DFT results

Task: estimate the MGGAC result for Hf3Ba4O10 (I4/mmm).
Answer: computed width of the largest electronic gap close to EF 4.362 eV and computed energy gap between occupied and unoccupied states 4.362 eV

Q: What does DFT-r2SCAN give for a N-on-S substitution in Ba2Se3S (P1) (25% N)?
A: The computed width of the largest electronic gap close to EF is 0.761 eV and the computed energy gap between occupied and unoccupied states is 0.761 eV.

Task: estimate the HSE12s result for Ge substituting for Si (site 2 of 3) in ZnSi3O7 (Cc) (1 in 12).
Answer: computed width of the largest electronic gap close to EF 6.373 eV and computed energy gap between occupied and unoccupied states 6.373 eV

Task: estimate the DFT-HSE06 result for BeHg6Te7 (R3).
Answer: computed width of the largest electronic gap close to EF 0.419 eV and computed energy gap between occupied and unoccupied states 0.419 eV

Q: What does DFT-HSE06 give for Cu2ZnSnS4 (I-4)?
A: The computed width of the largest electronic gap close to EF is 1.358 eV and the computed energy gap between occupied and unoccupied states is 1.358 eV.

Task: estimate the DFT-HSE06 result for a Se-on-O substitution (site 1 of 9) in alpha-Zn3BPO7 (1 in 28).
Answer: computed width of the largest electronic gap close to EF 4.359 eV and computed energy gap between occupied and unoccupied states 4.359 eV

Measurements on undoped AgGaSe2 (I-42d) find a band gap of 1.83 eV.
Q: What does DFT-HSE06 give for a Fe-on-Ga substitution in chalcopyrite silver gallium diselenide (10% Fe)?
A: The computed width of the largest electronic gap close to EF is 1.438 eV, the computed energy gap between occupied and unoccupied states is 1.438 eV, the total spin moment ms of the cell is 5 μ_B and the largest single-site spin moment (m_max) is 3.883 μ_B.

Q: What does DFT-PBEsol give for an Al-on-Zn substitution (site 4 of 4) in Zn4Mg2SSe5 (P3m1) (25% Al)?
A: The computed width of the largest electronic gap close to EF is 1.107 eV and the computed energy gap between occupied and unoccupied states is 0.000 eV.

Q: What does DFT-PBEsol give for Sr substituting for K (site 1 of 2) in K2TlAsCl6 (R3) (1 in 6)?
A: The computed width of the largest electronic gap close to EF is 1.805 eV and the computed energy gap between occupied and unoccupied states is 0.000 eV.

Experimentally, undoped AgInS2 (chalcopyrite, I-42d) has a band gap of 1.87 eV (direct).
Task: estimate the DFT-PBEsol result for a Zr-on-Ag substitution in tetragonal AIS (1 in 10) (remark: doubtful: the moment doesn't fit the electron count, so bands are partly filled on this k-mesh).
Answer: computed width of the largest electronic gap close to EF 0.283 eV and computed energy gap between occupied and unoccupied states 0.000 eV

Task: estimate the GW (G₀W₀@PBEsol) result for Cd4Se3Te (Pm).
Answer: computed width of the largest electronic gap close to EF 0.730 eV and computed energy gap between occupied and unoccupied states 0.730 eV

Measurements on GeS2 (amorphous, glass) find an optical gap of 3.2 eV (approximate).
Task: estimate the PBEsol+D3 result for GeS2 (germanium(IV) sulfide) (P4_2/nmc).
Answer: computed width of the largest electronic gap close to EF 1.045 eV and computed energy gap between occupied and unoccupied states 1.045 eV

Measurements on ZnTe (F-43m) find a band gap of 2.25 eV (cubic, 300 K).
Q: What does DD-RSH-CAM give for zinc-blende ZnTe?
A: The computed width of the largest electronic gap close to EF is 2.518 eV and the computed energy gap between occupied and unoccupied states is 2.518 eV.

Q: What does DFT-r2SCAN give for a neutral Se vacancy defect (site 3 of 3) in Nb2Na2Se3S (P3m1) (32-atom cell)?
A: The computed width of the largest electronic gap close to EF is 0.448 eV and the computed energy gap between occupied and unoccupied states is 0.448 eV.

Q: What does N12-SX give for an In-on-Ca substitution in Ca2SrO3 (P-3m1) (1 in 8)?
A: The computed width of the largest electronic gap close to EF is 2.799 eV, the computed energy gap between occupied and unoccupied states is 0.680 eV, the total spin moment ms of the cell is 0.999 μ_B and the largest single-site spin moment (m_max) is 0.374 μ_B.

Task: estimate the HISS result for Al3InCd2O8 (Cm).
Answer: computed width of the largest electronic gap close to EF 3.806 eV and computed energy gap between occupied and unoccupied states 3.806 eV

Q: What does DFT-PBEsol give for Al5InSb6 (Pm)?
A: The computed width of the largest electronic gap close to EF is 0.970 eV and the computed energy gap between occupied and unoccupied states is 0.970 eV.

Task: estimate the r2SCAN+rVV10 result for a neutral Ga vacancy defect (site 1 of 2) in AlGa3In4P8 (Cm) (32-atom cell).
Answer: computed width of the largest electronic gap close to EF 1.025 eV and computed energy gap between occupied and unoccupied states 0.000 eV

Task: estimate the DFT-HSE06 result for a neutral Te self-interstitial in CdPbSeTe (P1) (36-atom cell).
Answer: computed width of the largest electronic gap close to EF 0.854 eV and computed energy gap between occupied and unoccupied states 0.854 eV

When undoped LaSF (P4/nmm) is measured, the band gap is 2.71 eV (powder, diffuse reflectance).
Task: estimate the DFT-HSE06 result for a P-on-S substitution in LaSF (lanthanum fluoride sulfide) (P4/nmm) (1 in 8).
Answer: computed width of the largest electronic gap close to EF 1.149 eV, computed energy gap between occupied and unoccupied states 1.149 eV, total spin moment ms of the cell 1 μ_B and largest single-site spin moment (m_max) 0.629 μ_B

Measurements on undoped InN (zincblende, F-43m) find a band gap of 0.61 eV (direct).
Q: What does DFT-HSE06 give for a Zr-on-In substitution in zinc-blende indium(III) nitride (12.5% Zr)?
A: The computed width of the largest electronic gap close to EF is 0.665 eV and the computed energy gap between occupied and unoccupied states is 0.000 eV.

Q: What does DFT-PBEsol give for an In-on-Zn substitution (site 3 of 4) in Zn8S7Se (P-4m2) (12.5% In)?
A: The computed width of the largest electronic gap close to EF is 0.929 eV and the computed energy gap between occupied and unoccupied states is 0.000 eV.

Experimentally, undoped Cs2NaBiCl6 (Fm-3m) has an optical gap of 3.1 eV (powder, diffuse reflectance).
Q: What does DFT-HSE06 give for a Br-on-Cl substitution in elpasolite cesium sodium bismuth chloride (1 in 18)?
A: The computed width of the largest electronic gap close to EF is 4.599 eV and the computed energy gap between occupied and unoccupied states is 4.599 eV.

Q: What does DFT-HSE06 give for Cd2PbTe3 (Pmn2_1)?
A: The computed width of the largest electronic gap close to EF is 1.774 eV and the computed energy gap between occupied and unoccupied states is 1.774 eV.

Task: estimate the DD-RSH-CAM result for a Ca-on-Mg substitution in Zn2MgS2Te (Imm2) (1 in 5).
Answer: computed width of the largest electronic gap close to EF 2.383 eV and computed energy gap between occupied and unoccupied states 2.383 eV

Task: estimate the RS-DDH result for a neutral Ge vacancy defect in ZrGe2Si3N8 (Imm2) (28-atom cell) (remark: doubtful: the moment doesn't fit the electron count, so bands are partly filled on this k-mesh).
Answer: computed width of the largest electronic gap close to EF 1.389 eV, computed energy gap between occupied and unoccupied states 0.000 eV, total spin moment ms of the cell 0.750 μ_B and largest single-site spin moment (m_max) 0.541 μ_B

Task: estimate the DD-r2SCANH result for half-Heusler CoVGe.
Answer: computed width of the largest electronic gap close to EF 1.175 eV and computed energy gap between occupied and unoccupied states 1.175 eV

Q: What does r2SCAN+D4 give for a neutral Se vacancy defect (next to 1 Be) in BeMgSe2 (Cm) (48-atom cell)?
A: The computed width of the largest electronic gap close to EF is 2.228 eV and the computed energy gap between occupied and unoccupied states is 2.228 eV.

Q: What does DFT-PBEsol give for a Ge-on-Ga substitution (site 1 of 6) in AlGa6P3As4 (Imm2) (1 in 12)?
A: The computed width of the largest electronic gap close to EF is 0.630 eV and the computed energy gap between occupied and unoccupied states is 0.000 eV.

Task: estimate the DFT-PBEsol result for an As-on-Se substitution in Ga2SiSe (I-42d) (1 in 16).
Answer: computed width of the largest electronic gap close to EF 0.909 eV and computed energy gap between occupied and unoccupied states 0.000 eV

Experimentally, Ni2GeO4 (Fd-3m) has an ordered moment of 2.2 μB (cubic, for Ni, 4.2 K).
Q: What does DD-RSH-CAM give for Ni2GeO4 (nickel germanate) (Fd-3m)?
A: The computed width of the largest electronic gap close to EF is 4.588 eV, the computed energy gap between occupied and unoccupied states is 4.588 eV and the largest single-site spin moment (m_max) is 1.836 μ_B.

Q: What does DFT-HSE06 give for AlGa5P6 (Pmm2)?
A: The computed width of the largest electronic gap close to EF is 2.298 eV and the computed energy gap between occupied and unoccupied states is 2.298 eV.